Calculated properties

1. Cs2Zn3Se4 [Ibam]: DFT (r2SCAN) calculated band gap 2.86 eV
2. Sn4SbTe7 [No. 164]: r²SCAN+rVV10 bulk modulus 34 GPa
3. Ga2MgGeN4 [No. 36], temperature: 300: hybrid DFT (HSE06) lattice thermal conductivity along c at 300 K by the Boltzmann equation in HSE06 98.59 W/(m K)
4. AlB2-type scandium diboride [No. 191]: DFT (r2SCAN) volume 10.1 Å³/atom; vs experimental value: volume = 10.08 Å³/atom (diffraction)
5. vanadyl arsenate (VO(AsO4)) [No. 85]: hybrid DFT (HSE06) calculated band gap 3.59 eV
6. BeGeP2 [I-42d]: r²SCAN+rVV10 bulk modulus 93 GPa
7. PbSn2GeTe4 [Cm], temperature: 600, bands: hse06, carriers: electrons, doping: 19: strained cells' stresses (r²SCAN+rVV10) longitudinal modulus, as AMSET was given it 64 GPa
8. nitrogen trifluoride (NF3) [No. 186]: BSE on r²SCAN linear dichroism of the N K edge 15.86 Mb, depth of the N K edge's first peak under the conduction band by the Bethe-Salpeter equation 9.7 eV